How well do first-principles methods describe KCrO2 (R-3m)?

Curie-Weiss temperature. Calculations give -9.3 K with r2SCAN+U. Measurements give -160 K and -220 K (from the magnetic susceptibility).

Volume. Calculations give 11.81 Å³/atom with r2SCAN+rVV10, 11.86 Å³/atom with r2SCAN+U+rVV10, 12.24 Å³/atom with DFT-PBE, 11.94 Å³/atom with DFT-r2SCAN, 12.02 Å³/atom with r2SCAN+U and 11.95 Å³/atom with DFT-HSE06. In the lab it is 11.97 Å³/atom (diffraction).